rev-vdW-DF2 predicts that SnZnSSe [No. 187] (P = 1 GPa) has a calculated lowest direct bandgap of 1.147 eV.
PW91 gives AgTaO3 [No. 221] (with the lattice vectors of KTaO3) a calculated lowest direct bandgap of 2.252 eV.
LAK predicts that Sr2VNbO6 [P4/mmm] has a density of states within about 0.2 eV of the Fermi energy of 0.119 states/eV per atom, an electron spin polarization in an energy window around EF of 99.22 % and a maximum site-projected spin moment of 1.718 μ_B.
MACE-MPA-0 (machine-learned potential) gives an ultrathin sheet of Hf2TaSe6 (in-plane εxx = εyy = +0.8%) an energy difference ΔE with respect to the unstrained lattice of 1.088 meV per atom and an average in-plane stress (tensile positive) of 0.538 N/m.
DFT (PBEsol) predicts that Li6NBr3 [No. 225] (remark: without LO-TO splitting) has a top zone-centre optical mode of 644 cm⁻¹.
Experimentally, unstrained WS2 (2H, P63/mmc) has a band gap of 1.35 eV (bulk). HSE06@PBE gives WS2 [No. 194] (biaxially strained by +2.4% in the (0001) plane) a calculated Eg of 1.3 eV.
PBE+D3(BJ) predicts that LiSbF2Br2 [No. 99] has a mean atomic volume of 20 Å³/atom.
SevenNet-l3i5 (machine-learned potential) gives FeCoPdMn [Pmmm] (remark: doubtful: it relaxed to a cell whose proportions differ from the given one's by over 8%) a softest optical mode frequency at q = 0 (negative if unstable) of -83.93 cm⁻¹.
DFT (PBE) predicts that SnGeSeTe [No. 38] (biaxially strained by -1.5% in the (001) plane) has a mean atomic volume of 28 Å³/atom.
DFT (r2SCAN) predicts that In8AsPSb6 [Imm2] (+0.75% uniaxial strain along [100]) has a length of lattice vector a of 9.142 Å, a unit-cell edge length b of 9.087 Å, a lattice parameter c of 12.80 Å, a theoretical density of 5.482 g/cm^3, a mean nearest-neighbour distance of 2.724 Å and a smallest first-neighbour distance of antimony of 2.789 Å.
When NaVO2 (C2/m) is measured, the ordered moment is 0.98 μB (powder, for V). PBE+U gives alpha-NaVO2 (remark: not the ground state) a maximum site-projected spin moment of 1.734 μ_B.
DFT (PBE) gives a sheet of Al2SeS (-2% biaxial strain in its plane) (remark: doubtful) an IP of 6.0 eV.